Computed values

* IrNbO2Cl4 (C2/m): r2SCAN+rVV10 volume 21 Å³/atom
* AlCuLi2 (R-3m, no. 166): r2SCAN+rVV10 volume 14 Å³/atom
* Au2RbP (P-3m1, no. 164): r2SCAN+rVV10 volume 30 Å³/atom
* NiAs-type nickel monoantimonide: r2SCAN+rVV10 volume 17 Å³/atom [experimental value: volume = 17.28 Å³/atom (diffraction)]
* Ca6Na2N3 (R-3m, no. 166): DFT (r2SCAN) volume 26 Å³/atom
* GaTeI (P3m1, no. 156): r2SCAN+rVV10 volume 35 Å³/atom
* demicheleite-(Cl) (bismuth thiochloride) (Pnma, no. 62): optB86b-vdW volume 26 Å³/atom [experimental value: volume = 25.79 Å³/atom (diffraction)]
* ScBr3 (R-3): r2SCAN+D4 volume 31 Å³/atom
* LuPdGa (Pnma): DFT (r2SCAN) volume 19 Å³/atom
* RbB5C (P4mm): DFT (r2SCAN) volume 10 Å³/atom
* Cd3LaRbSe5 (P3m1, no. 156): r2SCAN+rVV10 volume 30 Å³/atom
* Ge2Br3Cl (P2_1, no. 4): optB86b-vdW volume 29 Å³/atom
* Li6Si2O7 (P-421m): DFT (r2SCAN) volume 10 Å³/atom [experimental value: volume = 9.68 Å³/atom (diffraction)]
* HgRbF3 (P6_3/mmc, no. 194): DFT (r2SCAN) volume 21 Å³/atom [experimental value: HgRbF3 (Pm-3m): volume = 17.86 Å³/atom (diffraction)]
* B2 ScPt (Pm-3m): DFT-PBEsol volume 17 Å³/atom [experimental value: volume = 17.48 Å³/atom (diffraction)]
* CsCl-type LiPd (Pm-3m): DFT (r2SCAN) volume 13 Å³/atom [experimental value: volume = 13.31 Å³/atom (diffraction)]
* BHS2 (Cc, no. 9): DFT (r2SCAN) volume 14 Å³/atom
* HgIn2Se2 (P-6m2): r2SCAN+rVV10 volume 31 Å³/atom
* GaFeNa2Te4 (I-42m, no. 121): r2SCAN+rVV10 volume 28 Å³/atom
* SnLi (Pm-3m, no. 221): r2SCAN+rVV10 volume 20 Å³/atom [experimental value: SnLi (P2/m): volume = 20.53 Å³/atom (diffraction)]
* BiKOSe (P4/nmm, no. 129): hybrid DFT (HSE06) volume 25 Å³/atom
* NaCu2NbS4 (P-42m): r2SCAN+rVV10 volume 25 Å³/atom [experimental value: NaCu2NbS4 (Ama2): volume = 23.40 Å³/atom (150 K, diffraction)]
* K2NaB3F12 (C2, no. 5): r2SCAN+rVV10 volume 15 Å³/atom
* Sc3GeB (Pm-3m): DFT (r2SCAN) volume 19 Å³/atom